How well do first-principles methods describe Ce2Zn5Sn (Cmcm)?

### Volume
| source | value | notes |
|---|---|---|
| r²SCAN | 20.89 Å³/atom | calculated |
| expt. | 21.32 Å³/atom | 200 K, diffraction |